Rb2Ga2P2S9 (Pmn21): theory against experiment

### Volume
| source | value | notes |
|---|---|---|
| r2SCAN+rVV10 | 26.86 Å³/atom | calculated |
| experiment | 27.26 Å³/atom | 293 K, diffraction |